First-principles data

r2SCAN+SOC run on Hf5CN4 (I4/m), under 6 GPa pressure finished: cell volume per atom = 11.5 A^3/atom
mBEEF run on PtCo3Al4 (P4/mmm) finished: cell volume per atom = 11.8 A^3/atom
r2SCAN+D3(BJ) run on P (P2/m), -0.5% uniaxial strain along [010] finished: cell volume per atom = 19.9 A^3/atom [expt.: unstrained P (Cmce): volume = 19.03 Å³/atom (293 K, diffraction)]
TM run on Co2B (I4/mcm) finished: cell volume per atom = 8.5 A^3/atom [expt.: volume = 8.85 Å³/atom (diffraction)]